Calculated properties

At the rev-vdW-DF2 level, 1T-CrS₂ (+0.8% biaxial strain in the (0001) plane) shows a magnetic moment per atom of 0.7 μ_B/atom.
According to TPSS, Cs₂AgCoF₆ in Fm-3m, no. 225 has a magnetic moment per atom of 0.3 μ_B/atom.
According to DFT (LDA), BaSrFeBiO₆ in F-43m, no. 216 (+3.6% biaxial strain in the (001) plane, other dimensions held) (remark: not the ground state) has a magnetic moment per atom of 0.3 μ_B/atom.
At the DFT (LDA) level, WCoAs in P4/nmm shows a magnetic moment per atom of 0.1 μ_B/atom.
According to PW91, W3Mn3B4 in Amm2 (+3% uniaxial strain along [001]) has a magnetic moment per atom of 0.6 μ_B/atom.
In the lab, Fe0.5Pd0.5 (alloy, Fm-3m) shows a saturation moment per atom of 1.604 μB. At the DFT-PBEsol level, L10 FePd shows a magnetic moment per atom of 1.6 μ_B/atom.
According to revTPSS, Sr₂Fe₂OS₂F₂ in I4/mmm, no. 139 has a magnetic moment per atom of 0.9 μ_B/atom.
Experimentally, FeCoPtNi (alloy, Fm-3m) has a saturation moment per atom of 1.452 μB (50 K, isothermal magnetization). At the DFT-PBEsol level, FeCoPtNi in P4mm, no. 99 shows a magnetic moment per atom of 1.4 μ_B/atom.